[AM05] tetragonal K2ZnSn2Se6 [P4/ncc]: volume = 31.1 Å³ per atom; vs experiment: volume 29.55 Å³/atom (293 K, diffraction)
[r2SCAN] orthorhombic Ba3Er2P4S16 [Pbcn]: volume = 25.2 Å³ per atom; vs experiment: volume 24.56 Å³/atom (293 K, diffraction)